Simulation summary

Compound, Symmetry, System, expt., Functional, Remark, Result
Ba2IrNiO6, Fm-3m, +2% biaxial strain in the (001) plane, -, r²SCAN+rVV10, -, "maximum atom-resolved spin moment 1.757 Bohr magnetons; energy difference ΔE with respect to the unstrained lattice 7.224 meV per atom; average in-plane normal stress (+ tensile, − compressive) 4.335 GPa"
VS, Cm, at the lattice parameters of NbS, -, HSE12s, -, maximum atom-resolved spin moment 2.336 Bohr magnetons
NiNa2Br5, I4mm, -, -, DFT (LDA), -, maximum atom-resolved spin moment 0.593 Bohr magnetons
CuAgAsO4, I-4, shear strain of +1.5% between the [100] and [001] directions, -, r²SCAN-L, -, maximum atom-resolved spin moment 0.599 Bohr magnetons
GaNiO3, P63/mmc, "+1% biaxial strain parallel to (11-20), zero out-of-plane strain", -, HSEsol, -, "maximum atom-resolved spin moment 1.025 Bohr magnetons; energy difference ΔE with respect to the unstrained lattice -39.03 meV per atom; average in-plane normal stress (+ tensile, − compressive) 1.353 GPa"
MnMgC2O6, R-3, "-1.5% biaxial strain parallel to (10-10), zero out-of-plane strain", -, DFT-r2SCAN, -, "maximum atom-resolved spin moment 4.422 Bohr magnetons; energy difference ΔE with respect to the unstrained lattice 3.768 meV per atom; average in-plane normal stress (+ tensile, − compressive) -4.287 GPa"
CeRb2CsCl6, R3, -, -, DFT-HSE06, -, maximum atom-resolved spin moment 0.985 Bohr magnetons
CrHgF6, R-3, -, -, r²SCAN+rVV10, -, maximum atom-resolved spin moment 1.718 Bohr magnetons
GdB6, Pm-3m, -, "ordered moment = 6.9 μB (for Gd, neutron diffraction)", HSE06+SOC, -, maximum atom-resolved spin moment 6.882 Bohr magnetons; largest single-atom μ_orb (magnitude) 0.006 Bohr magnetons
GdScO3, Pnma, -, -, DFT-PBEsol, -, maximum atom-resolved spin moment 6.850 Bohr magnetons
Hg3MnSe4, P-42m, -, -, AM05+U+SOC, -, maximum atom-resolved spin moment 4.505 Bohr magnetons; largest single-atom μ_orb (magnitude) 0.006 Bohr magnetons
TiV4O8, C2/m, -, -, DFT-r2SCAN, not the ground state, maximum atom-resolved spin moment 1.676 Bohr magnetons
PdNiMnO6, P312, -, -, MS2, -, maximum atom-resolved spin moment 2.673 Bohr magnetons
PtV2HfS8, C2/m, at the lattice parameters of HfSn2PtS8, -, DFT-r2SCAN, -, maximum atom-resolved spin moment 1.171 Bohr magnetons
NiSnO2, P63/mmc, -, -, DFT-r2SCAN, not the ground state; doubtful: two programs disagree under PBEsol, maximum atom-resolved spin moment 1.561 Bohr magnetons
Mn2CoAl, F-43m, -0.5% uniaxial strain along [001], -, mBJ, -, maximum atom-resolved spin moment 3.319 Bohr magnetons
KY2FeO6, R-3, -, -, PBEsol+SOC, -, maximum atom-resolved spin moment 2.321 Bohr magnetons; largest single-atom μ_orb (magnitude) 0.002 Bohr magnetons
FeKO3, R3, -, -, mBJ, -, maximum atom-resolved spin moment 2.314 Bohr magnetons
GdSrO4, Cm, -, -, PBEsol+SOC, -, maximum atom-resolved spin moment 6.694 Bohr magnetons; largest single-atom μ_orb (magnitude) 0.003 Bohr magnetons
LiCo2GaS4, I-42m, -, -, SCAN+rVV10, -, maximum atom-resolved spin moment 2.409 Bohr magnetons
rhombohedral perovskite CrLaO3, -, -, "CrLaO3 (Pnma): ordered moment = 2.45 μB (for Cr, 4.2 K)", DFT-HSE06, not the ground state, maximum atom-resolved spin moment 2.412 Bohr magnetons
barium monoferrite (Fe2BaS4), I4/m, -, -, LDA+U, -, maximum atom-resolved spin moment 3.691 Bohr magnetons
VSeBr, P21/m, -, -, rVV10, -, maximum atom-resolved spin moment 1.876 Bohr magnetons
AgTbTe2, P-421m, under 1.5 GPa pressure, -, DFT-PBEsol, -, maximum atom-resolved spin moment 5.802 Bohr magnetons
NaMoTl2F6, Fm-3m, -, -, BLYP, -, maximum atom-resolved spin moment 2.472 Bohr magnetons
VTe2, P-6m2, +1% equibiaxial strain in (0001), -, DFT (LDA), -, maximum atom-resolved spin moment 1.087 Bohr magnetons
Li3RhO4, Cmmm, -2% biaxial strain in the (010) plane, -, r²SCAN+D3(BJ), -, "maximum atom-resolved spin moment 0.910 Bohr magnetons; energy difference ΔE with respect to the unstrained lattice 4.677 meV per atom; average in-plane normal stress (+ tensile, − compressive) -4.575 GPa"
spinel Ni2GeO4, -, -1% equibiaxial strain in (001), "unstrained Ni2GeO4 (cubic, Fd-3m): ordered moment = 2.2 μB (for Ni, 4.2 K)", mTASK, -, maximum atom-resolved spin moment 1.720 Bohr magnetons
Zn3MnTe4, P-42m, "+1.6% biaxial strain parallel to (110), zero out-of-plane strain", -, revM11, -, maximum atom-resolved spin moment 4.552 Bohr magnetons
RuLaBa2O6, R-3, "uniaxially strained by +2% along [0001], zero transverse strain", "unstrained RuLaBa2O6 (P-1): ordered moment = 1.96 μB (powder, for Ru, neutron diffraction)", mBJ, not the ground state, maximum atom-resolved spin moment 2.119 Bohr magnetons
MnAu2GeS4, I-4, -, -, PBEsol+SOC, -, maximum atom-resolved spin moment 4.104 Bohr magnetons; largest single-atom μ_orb (magnitude) 0.005 Bohr magnetons
CoIrYO6, P312, -, -, DFT-HSE06, not the ground state, maximum atom-resolved spin moment 1.175 Bohr magnetons